{"formula": "Li2Zn2AlSb", "sg": "R3m", "case": "+2% uniaxial strain along [0001]", "xc": "PET-OMAD-S (machine-learned potential)", "average volume per atom [Å3/atom]": 18.4}
{"formula": "O6SnTe2", "sg": "Pa-3, #205", "xc": "DFT-r2SCAN", "ΔEf [eV/atom]": -1.37}
{"formula": "zinc-blende GaN", "sg": "F-43m, #216", "xc": "DFT-r2SCAN", "static dielectric constant": 10.0, "observed": "static permittivity 9.3 (zincblende)"}
{"formula": "TlInS2-III", "sg": "P63/mmc", "xc": "MACE-MPA-0 (machine-learned potential)", "average volume per atom [Å3/atom]": 24.7, "observed": "volume 23.43 Å³/atom (diffraction)"}
{"formula": "ordered Cd0.75Zn0.25Se", "sg": "P21, #4", "case": "uniaxially strained by +1.5% along [001]", "xc": "HSE06@PBE", "calculated E_gap [eV]": 1.54}
{"formula": "w-BN", "sg": "P63mc, #186", "case": "uniaxially strained by +1% along [0001]", "xc": "GW (G₀W₀@PBE)", "calculated E_gap [eV]": 6.69, "observed": "unstrained BN (hexagonal, P63/mmc): band gap 6.4 eV (approximate)"}
{"formula": "zinc-blende Si0.5Ge0.5", "xc": "optB88-vdW", "ΔEf [eV/atom]": 0.05}
{"formula": "ordered Pt2Ge0.5Si0.5", "sg": "P-6m2, #187", "case": "external pressure of 2.5 GPa", "xc": "DFT-r2SCAN", "DOS near EF (about ±0.2 eV) [states/eV per atom]": 0.439}
{"formula": "Na2O", "sg": "Pn-3m, #224", "case": "lattice parameters set to Ag2O values", "xc": "DFT-PBEsol", "remark": "without LO-TO splitting", "highest Γ-point phonon frequency [cm⁻¹]": 593}
{"formula": "EuO3Ti", "sg": "Pm-3m, #221", "xc": "DFT-PBEsol", "ΔEf [eV/atom]": -3.30}
{"formula": "LuMg2", "sg": "P63/mmc, #194", "xc": "WC", "second-order elastic constant C33 [GPa]": 88.00, "second-order elastic constant C44 [GPa]": 22.53, "Poisson's ratio νH in the Hill approximation": 0.355}
{"formula": "AgNbO3", "sg": "R3c, #161", "xc": "HSE06@PBE", "calculated min. direct gap [eV]": 4.100, "observed": "AgNbO3 (Pbcm): optical gap 2.8 eV (roughly, at an unstated temperature, by optical absorption, on a polycrystal)"}
{"formula": "CdLi2O4Si", "sg": "C2/m, #12", "case": "+2.4% equibiaxial strain in (001), other strain components zero", "xc": "HSE06@PBE", "calculated min. direct gap [eV]": 4.098}
{"formula": "InN3Sc2", "sg": "P-3m1, #164", "case": "+3.6% shear deformation between [0001] and [1-100]", "xc": "DFT-HSE06", "calculated E_gap [eV]": 1.49}
{"formula": "ordered Si2.5Ge0.5N4", "sg": "Pm, #6", "case": "uniaxially strained by +1.2% along [010]", "xc": "DFT-PBEsol", "d_max from N to its first coordination shell [Å]": 1.835, "⟨ε⊥⟩ [%]": -0.232}
{"formula": "As2B3InN6", "sg": "P3m1, #156", "xc": "PBE+D3(BJ)", "DOS near EF (about ±0.4 eV) [states/eV per atom]": 0.215}
{"formula": "LuMg", "sg": "Pm-3m, #221", "case": "lattice parameters set to MgDy values", "xc": "LDA (VWN)", "DOS near EF (about ±0.2 eV) [states/eV per atom]": 1.168, "mean Fermi speed [10⁵ m/s]": 3.825}
{"formula": "Al3AsSb2", "sg": "P3m1, #156", "xc": "GW (G₀W₀@LDA)", "calculated min. direct gap [eV]": 0.652}
{"formula": "ZnSiO3", "sg": "R32", "xc": "DFT-PBEsol", "calculated min. direct gap [eV]": 3.575}
{"formula": "Ag6InSn", "sg": "P4/mmm", "xc": "rSCAN", "remark": "doubtful: it includes the strain energy of another functional's geometry", "ΔEf [eV/atom]": 0.00}
{"formula": "cubic NTa", "xc": "r²SCAN+SOC", "calculated E_gap [eV]": 0.00, "observed": "band gap 0 eV (NaCl type, a metal, no gap)"}
{"formula": "Co2Mn3PtSb3", "sg": "P3m1, #156", "xc": "PET-OMat-S (machine-learned potential)", "lowest ω_opt(Γ) (< 0 if imaginary) [cm⁻¹]": 61.85}
{"formula": "CoO6Sc2Zr", "sg": "Fm-3m, #225", "xc": "MACE-MPA-0 (machine-learned potential)", "lowest ω_opt(Γ) (< 0 if imaginary) [cm⁻¹]": -341.2}
{"formula": "Al2O6SrTi", "sg": "R32, #155", "xc": "DFT-PBEsol", "remark": "doubtful", "electron band mass [m_0]": 1.50}